| Compound | Space group | System | experiment | Theory | Remark | Result |
|---|---|---|---|---|---|---|
| cubic SrTiO3 | - | external pressure of 3 GPa | SrTiO3 (Pm-3m) at ambient pressure: volume = 11.91 Å³/atom (diffraction) | DFT (PBEsol) | - | atomic volume 12 Å3/atom |
| KFeZr2O6 | Amm2 | - | - | DFT (PBEsol) | not the ground state | directionally averaged hole effective mass (harmonic mean) 2.066 m0; highest spin magnetic moment among all atomic sites 3.503 Bohr magnetons |
| CoCuGa3 | P3m1 | - | - | PET-OMat-S (machine-learned potential) | without LO-TO splitting | top zone-centre optical mode 254 cm⁻¹ |
| orthorhombic ordered Hf0.25Ti0.75O2 | Immm | (001) in-plane biaxial strain of +1.5% | - | DFT (PBEsol) | - | directionally averaged hole effective mass (harmonic mean) 2.288 m0; E(ε) − E(0) 8.658 meV/atom; mean in-plane stress σ∥ (positive = tensile) 8.651 GPa |
| monoclinic ordered GeS0.5Se1.5 | C2 | +2.4% (001) biaxial strain, out-of-plane dimension fixed | - | DFT (r2SCAN) | doubtful | directionally averaged hole effective mass (harmonic mean) 1.311 m0 |
| orthorhombic Mg3Ti2O7 | Cmc2_1 | (001) in-plane biaxial strain of +1.2% | - | DFT (PBEsol) | - | computed energy gap 2.9 eV |
| TiAsCl | P3m1 | -0.5% biaxial strain in the (0001) plane | - | DFT (LDA) | - | atomic volume 19 Å3/atom |
| trigonal Ga2AlAs3 | P3m1 | - | - | GLLB-SC | - | computed energy gap 1.4 eV |
| orthorhombic WRuIr2O8 | Pmmm | -4.5% (001) biaxial strain, out-of-plane dimension fixed | - | DFT (PBE) | - | average DOS within approximately ±0.4 eV of the Fermi level 0.437 states/eV per atom; E(ε) − E(0) 116.2 meV/atom; mean in-plane stress σ∥ (positive = tensile) -41.59 GPa |
| ZnTe | F-43m | -2% biaxial strain in the (110) plane | - | r²SCAN+D3(BJ) | - | E(ε) − E(0) 7.385 meV/atom; mean in-plane stress σ∥ (positive = tensile) -2.123 GPa |
| orthorhombic Ni4As3Bi | Pmm2 | [100] axis strained uniaxially by -1.5% | - | DFT (r2SCAN) | - | average DOS within approximately ±0.2 eV of the Fermi level 0.555 states/eV per atom |
| GaS | - | sheet | - | DFT (PBEsol) | - | mean 2D Young's modulus 81.64 N/m |
| rhombohedral ordered SnS0.5Se0.5 | R-3m | - | - | DFT (PBE) | - | theoretical density 5.480 g cm⁻³; mean nearest-neighbour distance 2.958 Å; lattice parameter a 4.213 Å; unit-cell parameter c 20.61 Å; average distance from the Sn site to its 6 nearest neighbors 2.978 Å |
| orthorhombic Gd3Ni6Si4P2 | Immm | - | - | PBE+U | - | total magnetic moment per atom 0.5 μ_B/atom |
| tetragonal W2CuNiAl8 | P4/mmm | - | - | SevenNet-l3i5 (machine-learned potential) | - | atomic volume 18 Å3/atom |
| InGaN2 | P-4m2 | +1.5% uniaxial strain along [001] | - | GFN1-xTB (tight binding) | - | lowest zone-center optical phonon frequency (negative if imaginary) 103.3 cm⁻¹ |